Calculated properties

According to GGA-PBEsol, ilmenite sodium niobate (remark: doubtful) has a hole effective mass m_h* harmonically averaged over directions of 2.574 m_0.
According to SCAN, HZO (HfZrO4) in R-3m (at a pressure of 3 GPa) has a calculated lowest direct band-gap energy E_dir of 4.155 eV.
According to GGA-PBE, Si6CSn5 in Cm (-1.2% uniaxial strain along [100]) has an a of 16.81 Å, a unit cell dimension b of 3.194 Å, a lattice parameter c of 9.923 Å, a crystallographic density D_x of 4.831 g/cm^3, a mean nearest-neighbor separation of 2.356 Å and a min. Sn–1NN distance of 2.332 Å.
At the GGA-PBE level, HfWTi2O8 in P-4m2 (+3% biaxial strain in the (110) plane) (remark: doubtful) shows an electronic DOS in a window of about ±0.4 eV centered on the Fermi energy of 0.442 states/eV per atom and a spin polarization ratio near the Fermi energy of 52.29 %.
At the GGA-PBE level, AgTaO3 in Pm-3m shows a crystallographic density D_x of 8.822 g/cm^3, a mean nearest-neighbor separation of 2.159 Å, an a of 3.987 Å and a mean bond length between the Ag site and its 12 nearest neighbours of 2.819 Å. Measurements on AgTaO3 (perovskite type) find a density of 9.244 g/cm³ (X-ray cell volume).
At the GGA-PBEsol level, a sheet of SnPt2Se6 shows an ionisation energy of 5.44 eV.
According to GGA-PBE, WZ indium phosphide has a bulk modulus K of 59 GPa. In the lab, InP (F-43m) shows a bulk modulus of 72.5 GPa.
At the GGA-PBEsol level, ScMoGa2 in Pmm2 shows an electronic DOS in a window of about ±0.2 eV centered on the Fermi energy of 0.705 states/eV per atom and an average Fermi velocity of 3.147 10⁵ m/s.
At the LDA level, Pd4BC in I422 shows an electronic DOS in a window of about ±0.2 eV centered on the Fermi energy of 0.410 states/eV per atom.
According to GGA-PBEsol, LaGa6 in P4/nbm has a crystallographic density D_x of 6.764 g/cm^3, a mean nearest-neighbor separation of 2.581 Å, an a of 5.976 Å, a lattice parameter c of 7.662 Å and an average first-shell bond length around the Ga site of 2.576 Å. When it is measured, a = 6.094, c = 7.692 Å (Ga6Pu type).
According to GGA-PBEsol, indium monoselenide (InSe) in I4/mcm has a mean atomic volume of 26.4 Å^3/atom.
At the optB88-vdW level, a sheet of PdTe2 shows a calculated lowest direct band-gap energy E_dir of 1.216 eV.
According to GGA-PBEsol, orthorhombic-I zirconium dioxide has a mean atomic volume of 11.7 Å^3/atom. Experiment gives ZrO2 (P21/c) a volume of 11.70 Å³/atom (diffraction).
At the rSCAN level, Ag5 La1 in P6/mmm shows a N(E_F) of 0.496 states/eV per atom.
At the revPBE+D3 level, Al1 Cd1 In1 O4 in R3m shows a hole effective mass m_h* harmonically averaged over directions of 2.921 m_0.
At the LAK level, wurtzite zinc oxide in P63mc ((11-20) in-plane biaxial strain of +3%) shows a calculated band gap of 1.20 eV. When unstrained ZnO (P63mc) is measured, the band gap is 3.34 eV.
According to HSE03, Bi2 In1 O6 Sc1 in R3 has a calculated lowest direct band-gap energy E_dir of 4.181 eV.
At the r²SCAN level, Pb4 S1 Se3 in P4/mmm (-4.5% [001] uniaxial strain, lateral dimensions fixed) shows a wavenumber of the lowest-lying optical phonon at the Brillouin zone centre (negative if imaginary) of -34.76 cm⁻¹.
According to GGA-PBEsol, GaInAl2N4 in P4/mmm has a heat of formation of -0.54 eV/atom.
At the GGA-PBEsol level, CoPb in Pm-3m shows a magnetic moment per atom of 0.48 μ_B/atom.
At the GGA-PBEsol level, zincblende gallium phosphide in F-43m shows a crystallographic density D_x of 4.165 g/cm^3, a mean nearest-neighbor separation of 2.354 Å, an a of 5.435 Å and a smallest separation between any gallium atom and another atom of 2.354 Å. As measured, it has a density of 4.13 g/cm³ (zincblende, 300 K) and a = 5.45 Å (300 K).
According to SevenNet-0 (machine-learned potential), AgAu2N in P4/mmm has a heat of formation of 0.70 eV/atom.
At the PET-OMAD-S (machine-learned potential) level, In2 N1 P1 Sr4 in Amm2 (+1% [100] uniaxial strain) shows a mean atomic volume of 29.1 Å^3/atom.
At the GGA-PBEsol level, wurtzite silicon carbide ((11-20) in-plane biaxial strain of +1%) shows an a of 3.102 Å, a lattice parameter c of 5.108 Å, a crystallographic density D_x of 3.149 g/cm^3, a mean nearest-neighbor separation of 1.893 Å, a min. Si–1NN distance of 1.893 Å and a maximum first-shell bond length around silicon of 1.916 Å. Experimentally, unstrained SiC (2H wurtzite, P63mc) has a density of 3.2 g/cm³ (single crystal, X-ray density, X-ray diffraction). Experimentally, unstrained SiC (α, wurtzite, P63mc) has a = 3.081, c = 5.039 Å.